PBE0@PBE gives a neutral carbon monovacancy (site 3 of 3) in NaLiC₂ (C2) (periodic cell with 24 atoms) (remark: doubtful) a calculated widest gap near the Fermi level of 2.564 eV. PBEsol predicts that a neutral H interstitial in YNbO4 (P2/c) (24-atom cell) has a calculated widest gap near the Fermi level of 3.269 eV and a calculated gap between filled and empty levels of 0.000 eV. In experiments on undoped YNbO4 (C2/c), the optical gap is 4.3 eV (luminescence excitation spectrum). PBE+D3 predicts that germanium substituting for boron in Al₅BN₆ (R3) (1 out of 4) has a calculated widest gap near the Fermi level of 2.799 eV and a calculated gap between filled and empty levels of 0.302 eV. HSE06@PBE predicts that H4PF (P63mc) has a calculated widest gap near the Fermi level of 6.283 eV and a calculated gap between filled and empty levels of 6.283 eV. GFN1-xTB (tight binding) predicts that a sheet of WSSe has a calculated widest gap near the Fermi level of 2.120 eV and a calculated gap between filled and empty levels of 2.120 eV. LDA gives Sn substituting for Si in Zn2SiO4 (I-42d) (1 in 4) a calculated widest gap near the Fermi level of 2.190 eV and a calculated gap between filled and empty levels of 2.190 eV. Experimentally, undoped Zn2SiO4 (willemite, R-3) has a band gap of 5.4 eV. PBE+D3(BJ) predicts that In₃GaSe₃S (P3m1) has a calculated widest gap near the Fermi level of 0.432 eV and a calculated gap between filled and empty levels of 0.432 eV. r2SCAN predicts that aluminum substituting for zinc in CdZnO₂ (P4̄m2) (1 out of 8) has a calculated widest gap near the Fermi level of 0.453 eV and a calculated gap between filled and empty levels of 0.000 eV. HSE06 predicts that Cd₄Hg₂S₅Te (P1) has a calculated widest gap near the Fermi level of 0.713 eV and a calculated gap between filled and empty levels of 0.713 eV. PBEsol gives arsenic substituting for selenium (next to 1 Hg and 3 Mg) in HgMg₃S₂Se₂ (P3m1) (x_As = 25%) a calculated widest gap near the Fermi level of 0.223 eV and a calculated gap between filled and empty levels of 0.000 eV. PBE0 gives Cd₃Hg₃S₂Se₄ (P3m1) a calculated widest gap near the Fermi level of 1.146 eV and a calculated gap between filled and empty levels of 1.146 eV. vdW-DF-cx predicts that HfNCl (R-3m) (under +1.6% of biaxial strain in the (0001) plane (on the ordered crystal's own axes)) has a calculated widest gap near the Fermi level of 2.148 eV and a calculated gap between filled and empty levels of 2.148 eV. Experiment gives unstrained HfNCl (β, R-3m) a band gap of 3.5 eV (indirect, approximate). HSE06+D3(BJ) predicts that HAlO₂ (Pa3̄) has a calculated widest gap near the Fermi level of 7.391 eV and a calculated gap between filled and empty levels of 7.391 eV. r2SCAN+D3(BJ) gives a neutral tellurium-on-gallium antisite in a sheet of GaTe (periodic cell with 36 atoms) a calculated widest gap near the Fermi level of 0.623 eV and a calculated gap between filled and empty levels of 0.000 eV. PBEsol gives lead substituting for gallium in GaAlO₃ (R3̄) (1 out of 8) a calculated widest gap near the Fermi level of 1.972 eV and a calculated gap between filled and empty levels of 0.000 eV. In the lab, GaAlO3 (alloy, R-3c) shows a band gap of 6.45 eV (film, XPS energy-loss onset). LAK gives a neutral nitrogen monovacancy (site 1 of 2) in Li₁₆Nb₂N₈O (R3̄) (periodic cell with 27 atoms) (remark: doubtful) a calculated widest gap near the Fermi level of 1.573 eV. HSE06 predicts that a neutral oxygen monovacancy (site 3 of 4) in SnSiO₄ (P2₁) (periodic cell with 24 atoms) has a calculated widest gap near the Fermi level of 3.031 eV and a calculated gap between filled and empty levels of 3.031 eV. HSE06@PBE predicts that GeSi3O8 (C2) has a calculated widest gap near the Fermi level of 6.830 eV and a calculated gap between filled and empty levels of 6.830 eV. PBEsol predicts that copper substituting for mercury in CdHg₂Te₃ (C2) (1 out of 8) has a calculated widest gap near the Fermi level of 0.493 eV and a calculated gap between filled and empty levels of 0.000 eV. HSE06+D3(BJ) gives antimony substituting for silicon in ZnSnSi₂O₇ (C2) (1 out of 6) a calculated widest gap near the Fermi level of 2.801 eV, a calculated gap between filled and empty levels of 0.766 eV and a largest spin moment on one atom of 0.166 μB. PBEsol predicts that In₆Al₁₂CN₁₇ (Cm) has a calculated widest gap near the Fermi level of 0.930 eV. AM05 gives arsenic substituting for selenium (site 2 of 5) in Zn₆SSe₅ (P1) (1 out of 10) a calculated widest gap near the Fermi level of 1.104 eV and a calculated gap between filled and empty levels of 0.000 eV. PBE gives a neutral sulfur-on-tungsten antisite (site 3 of 3) in W₂S₃Te (Imm2) (periodic cell with 24 atoms) a calculated widest gap near the Fermi level of 0.332 eV and a calculated gap between filled and empty levels of 0.000 eV. r2SCAN gives bismuth substituting for lead in PbMgSeTe (R3m) (1 out of 7) a calculated widest gap near the Fermi level of 0.770 eV and a calculated gap between filled and empty levels of 0.000 eV.